Task: estimate the HSE06 result for Na_Ba (20-fold site) in orthorhombic Ba2SiO4 (Pnma) (1-in-8 replacement) (remark: doubtful: it includes the strain energy of another functional's geometry).
Answer: substitution energy 5.26 eV

Q: What does HSE06 give for Bi_Ge (next to 8 Pd and 1 Zr) in ZrPd3Ge2 (Pmc2_1) (1-in-8 replacement)?
A: The substitution energy is 0.71 eV.

Q: What does r2SCAN+rVV10 give for Fe5CoPt4 (Pmmm)?
A: The density of states within about 0.4 eV of the Fermi level is 0.671 states/eV per atom, the spin polarisation near the Fermi level is -63.86 % and the largest spin moment on one atom is 3.321 μB.

Q: What does vdW-DF-cx give for NbRh3 (Pm-3m)?
A: The density of states within about 0.4 eV of the Fermi level is 0.616 states/eV per atom.

Q: What does optB88-vdW give for SrMgZnGa2 (I-4m2) (remark: doubtful: it includes the strain energy of another functional's geometry)?
A: The energy of formation is -0.42 eV per atom.

Q: What does PBEsol give for Ga_Sb in SrZn3Sb3 (R-3) (1-in-12 replacement)?
A: The substitution energy is 0.61 eV.

Q: What does TM give for VTaO4 (I-4m2)?
A: The density of states within about 0.4 eV of the Fermi level is 0.381 states/eV per atom, the spin polarisation near the Fermi level is 92.46 % and the largest spin moment on one atom is 1.820 μB.

Task: estimate the r2SCAN result for V_Ag⁰ in Ag3Cu4 (R3) (supercell of 28 atoms).
Answer: density of states within about 0.4 eV of the Fermi level 0.282 states/eV per atom

Task: estimate the r2SCAN+D3(BJ)-ATM result for a (010)-oriented surface of Sc2BiSbO8 (Cmmm) (d_slab = 6.9 Å).
Answer: theoretical band gap 1.55 eV

Q: What does r2SCAN give for a (10-10)-oriented surface of NiCuAl4 (P-3m1) (d_slab = 4.9 Å)?
A: The density of states within about 0.2 eV of the Fermi level is 0.439 states/eV per atom.

Q: What does BLYP give for a (110)-oriented surface of CsAu2P (Cmcm) (d_slab = 8.7 Å) (remark: doubtful: it includes the strain energy of another functional's geometry)?
A: The surface energy is 0.36 J/m².

Task: estimate the r2SCAN result for V_S⁰ (next to 4 Hg) in CdHg2S3 (I-4m2) (supercell of 30 atoms).
Answer: mean outward shift of the defect site's first shell of neighbours -0.149 Å and largest shift of a host atom 0.854 Å

Task: estimate the PBEsol result for Cd substituting for Bi in La2BiO2 (I4/mmm) (1 in 5).
Answer: density of states within about 0.4 eV of the Fermi level 0.232 states/eV per atom

Task: estimate the HSE06@PBE result for the (11-20) surface of SnGeSeTe (R3m) (6.3 Å film).
Answer: electron affinity 4.05 eV

Q: What does r2SCAN+rVV10 give for a sheet of HfZrSSe3 (Cm) (3 layers) (remark: doubtful)?
A: The electron affinity is 5.29 eV.

Q: What does r2SCAN give for a (10-10)-oriented surface of NbMoSi (P-62m) (d_slab = 17.9 Å)?
A: The work function is 4.33 eV.

Task: estimate the LDA result for BaCu8P4 (P-1).
Answer: density of states within about 0.4 eV of the Fermi level 0.308 states/eV per atom

Q: What does rev-vdW-DF2 give for GaAlSe3 (C2/m)?
A: The energy of formation is -0.62 eV per atom.

Task: estimate the PET-MAD-S 1.6 (machine-learned potential) result for the (100) surface of Au4GaSnSb2 (I4/mmm) (11.2 Å film).
Answer: surface energy 0.34 J/m²

In the lab, In2O3 (R-3c) shows a volume of 12.61 Å³/atom (diffraction).
Q: What does HSE06 give for In2O3 (P6_3/mmc)?
A: The volume is 13.3 Å³ per atom.

Task: estimate the r2SCAN result for Ir_Co in CrCoPt2 (P4/mmm) (1-in-8 replacement) (remark: doubtful).
Answer: substitution energy -0.51 eV

Q: What does MGGAC give for C_N (site 3 of 4) in NbW3Al2N6 (R3) (16.7% C-doped)?
A: The density of states within about 0.4 eV of the Fermi level is 0.321 states/eV per atom.

Task: estimate the rVV10 result for Va_Cr⁰ in V3Cr2Al2 (R-3m) (supercell of 28 atoms).
Answer: density of states within about 0.4 eV of the Fermi level 1.076 states/eV per atom, spin polarisation near the Fermi level 2.19 %, net spin moment of the cell 2.941 μB and largest spin moment on one atom 0.879 μB

Task: estimate the AM05 result for a (101)-oriented surface of K3OBr (P4/mbm) (d_slab = 10.6 Å) (remark: doubtful: it includes the strain energy of another functional's geometry).
Answer: surface energy 0.33 J/m²

Q: What does HISS give for a (10-10)-oriented surface of BaMgAu2Zn2 (P-3m1) (d_slab = 15.6 Å)?
A: The work function is 3.74 eV.

Task: estimate the r2SCAN-L result for V_Be⁰ in KBe4As3 (P4/mmm) (supercell of 32 atoms).
Answer: theoretical gap between filled and empty levels 0.000 eV

Task: estimate the r2SCAN result for Sn_Ga in Ca2GaAl2 (C2/m) (1-in-6 replacement).
Answer: lattice constant a 10.96 Å, lattice constant b 4.504 Å, lattice constant c 11.14 Å, mean distance from the doped site to its 4 nearest neighbours 2.807 Å and change in volume per atom 1.392 %

Task: estimate the PBEsol result for a (100) film of HfNb2Si2 (about 10 Å thick (on the ordered crystal's own axes), with Ta for the outermost Nb).
Answer: density of states within about 0.2 eV of the Fermi level 0.694 states/eV per atom

Q: What does HSE06 give for B_i⁰ in WMo2C3 (P-62m) (supercell of 36 atoms)?
A: The density of states within about 0.4 eV of the Fermi level is 0.112 states/eV per atom.

Task: estimate the LDA result for a (001)-oriented surface of RuPd2NiGe2 (P4_2/nmc) (d_slab = 19.1 Å).
Answer: density of states within about 0.2 eV of the Fermi level 0.918 states/eV per atom

Q: What does r2SCAN give for Cu_Ge in ilmenite-type ZnGeO3 (1-in-8 replacement)?
A: The net spin moment of the cell is 1 μB and the largest spin moment on one atom is 0.600 μB.

Q: What does rev-vdW-DF2 give for a two-dimensional crystal of SnInS2Br (P2_1/m) (2-layer-thick film)?
A: The ionization potential is 6.33 eV.